Calculated properties

formula & symmetry & system & experiment & method & remark & result \\
\hline
ordered Mg$_{0.375}$Cd$_{0.125}$Zn$_{0.5}$O & Pm, No. 6 & +2% strain along [001], no Poisson relaxation & - & SevenNet-l3i5 (machine-learned potential) & - & energy relative to the unstrained structure 3.204 meV atom⁻¹; uniaxial stress σ (positive in tension) 3.956 GPa \\
nickel(II) iodide (NiI$_{2}$) & - & nanosheet & - & PBE & - & average nearest-neighbor distance 2.747 angstrom; distance between the outermost atomic planes 3.030 angstrom; unit-cell edge length a 3.969 angstrom; ⟨d⟩ from the I site to its 3 NNs 2.747 angstrom \\
SnAlAu$_{2}$ & P-6m2, No. 187 & - & - & LDA & - & D(E) averaged from about 0.2 eV below to about 0.2 eV above E$_{F}$ 0.273 states/eV per atom; Fermi velocity averaged over the Fermi surface 11.20 10⁵ m/s \\
ordered Ga$_{0.5}$Al$_{0.5}$N & P3m1, No. 156 & -0.8% (0001) biaxial strain & - & PET-OMAD-S (machine-learned potential) & - & average volume per atom 10.8 Å³/atom \\
AlSc$_{2}$N$_{3}$ & C2/m, No. 12 & C2/m-type order, 39% pairs of dissimilar atoms & - & RPBE & doubtful: it includes the strain energy of another functional's geometry & E$_{f}$ -1.65 eV per atom \\
AlB$_{2}$Sb$_{3}$ & P-6m2, No. 187 & - & - & PBE+D3(BJ) & - & average volume per atom 21.9 Å³/atom \\
In$_{2}$Zr$_{3}$Sr$_{3}$N$_{2}$ & P-4m2, No. 115 & +2.4% (001) biaxial strain & - & PBEsol & - & average volume per atom 22.6 Å³/atom \\
ordered In$_{0.5}$Ga$_{0.5}$P$_{0.5}$As$_{0.5}$ & R3m, No. 160 & +0.5% (0001) biaxial strain & - & PBE & - & average volume per atom 25.3 Å³/atom \\
ilmenite-type ZnSiO3 & R-3 & - & bulk modulus 216 GPa (powder, static compression to 12 GPa) & SevenNet-0 (machine-learned potential) & - & bulk modulus B$_{0}$ 180 GPa \\
ordered In$_{0.25}$Ga$_{0.75}$S & P3m1, No. 156 & -3% axial strain in the [1-100] direction & - & MACE-MPA-0+D3(BJ) (machine-learned potential) & - & energy relative to the unstrained structure 5.890 meV atom⁻¹; uniaxial stress σ (positive in tension) -2.750 GPa \\
Al$_{9}$RuAgIr & P4mm, No. 99 & - & - & PBEsol & - & calculated energy gap 0.00 eV \\
WMn$_{3}$P$_{2}$As$_{2}$ & Pm, No. 6 & +3.6% (001) biaxial strain, out-of-plane dimension fixed & - & PBEsol & - & net magnetization 0.75 μB/atom \\
thortveitite-type magnesium pyroarsenate & - & -0.8% axial strain in the [100] direction & unstrained Mg2As2O7 (C2/m): highest zone-centre phonon 1006 cm⁻¹ (powder, highest infrared absorption maximum) & PBEsol & without LO-TO splitting & top zone-centre optical mode 975 cm-1 \\
AgNi$_{2}$V$_{2}$O$_{8}$ & P2$_{1}$/c, No. 14 & - & - & PBE+U & - & unit-cell edge length a 6.512 angstrom; b-axis length 8.440 angstrom; length of lattice vector c 6.382 angstrom; β (conventional cell) 117.1 deg \\
Hf$_{3}$Si$_{3}$N$_{8}$ & P-6, No. 174 & - & - & PET-MAD-S 1.6+D3(BJ) (machine-learned potential) & - & average volume per atom 13.3 Å³/atom \\
ordered Ga$_{0.4}$Al$_{0.6}$P$_{0.4}$As$_{0.6}$ & Cm, No. 8 & +2.4% (001) biaxial strain & - & PET-OMat-S (machine-learned potential) & - & energy relative to the unstrained structure 9.360 meV atom⁻¹; mean biaxial stress (tension positive) 2.727 GPa \\
diphosphorus triselenide (P$_{2}$Se$_{3}$) & - & nanosheet & - & PBE & - & CBM depth below vacuum 3.61 eV \\
CaZnSSe & P3m1 & - & - & PBE & - & m$_{h}$* (harmonic average over directions) 0.537 m0 \\
cubic hafnia & Fm-3m, No. 225 & - & HfO2 (phase not stated): formation enthalpy -271.5 kcal/mol (298 K) & PBE & - & E$_{f}$ -3.54 eV per atom \\
zinc-blende AlP & F-43m & +1.2% biaxial strain in the (110) plane & unstrained AlP (F-43m): band gap 2.52 eV (0 K, indirect) & GW (G0W0@PBE) & - & calculated energy gap 2.26 eV \\
ordered Cd$_{0.5}$Zn$_{0.5}$Te & R3m, No. 160 & shear strain of +2.25% between the [1-100] and [11-20] directions & - & PBEsol & - & m$_{h}$* (harmonic average over directions) 0.158 m0; energy relative to the unstrained structure 0.974 meV atom⁻¹; τ 0.448 GPa \\
Ti$_{2}$V$_{2}$CN$_{3}$ & Pmm2, No. 25 & - & - & PET-MAD-S 1.6 (machine-learned potential) & without LO-TO splitting & top zone-centre optical mode 646 cm-1 \\
Hf$_{3}$SSe$_{5}$ & R3, No. 146 & -0.5% (0001) biaxial strain & - & r2SCAN+D3(BJ) & doubtful & m$_{h}$* (harmonic average over directions) 0.289 m0 \\
NbVC$_{2}$ & Fd-3m, No. 227 & - & - & PET-OMat-S (machine-learned potential) & - & average volume per atom 10.2 Å³/atom \\
LuSi$_{2}$NbO$_{8}$ & I-4m2, No. 119 & +3% (001) biaxial strain, out-of-plane dimension fixed & - & SevenNet-l3i5+D3(BJ) (machine-learned potential) & - & energy relative to the unstrained structure 26.59 meV atom⁻¹; mean biaxial stress (tension positive) 11.73 GPa \\
CsTe2O6 & R-3m & - & volume 15.51 Å³/atom (110 K, diffraction) & MACE-MPA-0 (machine-learned potential) & doubtful & average volume per atom 16.4 Å³/atom \\
NiCo$_{2}$Rh & P4/mmm, No. 123 & - & - & PBEsol & - & calculated energy gap 0.00 eV \\
MoTiN$_{2}$ & P-6m2, No. 187 & +2% (0001) biaxial strain, out-of-plane dimension fixed & - & PBEsol & - & average nearest-neighbor distance 2.161 angstrom; shortest Mo nearest-neighbour distance 2.152 angstrom; distance from Mo to its farthest first-shell neighbor 2.152 angstrom \\
Cd$_{4}$SiS$_{6}$ & Cc, No. 9 & shear strain of +1.8% between the [010] and [100] directions & - & PBEsol & - & m$_{h}$* (harmonic average over directions) 1.019 m0; energy relative to the unstrained structure 0.411 meV atom⁻¹; τ 0.339 GPa \\
TiSi$_{2}$O$_{6}$ & C2, No. 5 & - & - & PBE & - & orientationally averaged electronic relative permittivity ε$_{r}$,∞ 2.867; directionally averaged long-wavelength refractive index 1.693 \\
ordered Hf$_{0.25}$Zr$_{0.5}$Ti$_{0.25}$Si$_{2}$ & Cm, No. 8 & - & - & PBE & - & unit-cell edge length a 7.328 angstrom; b-axis length 7.301 angstrom; length of lattice vector c 7.467 angstrom; density ρ 5.432 g cm⁻³; average nearest-neighbor distance 2.551 angstrom; β (conventional cell) 104.2 deg \\
half-Heusler NiScSb & - & - & a = 6.076 Å (half-Heusler, MgAgAs type, 300 K, powder X-ray diffraction) & PBEsol & - & unit-cell edge length a 6.031 angstrom; density ρ 6.824 g cm⁻³; average nearest-neighbor distance 2.612 angstrom \\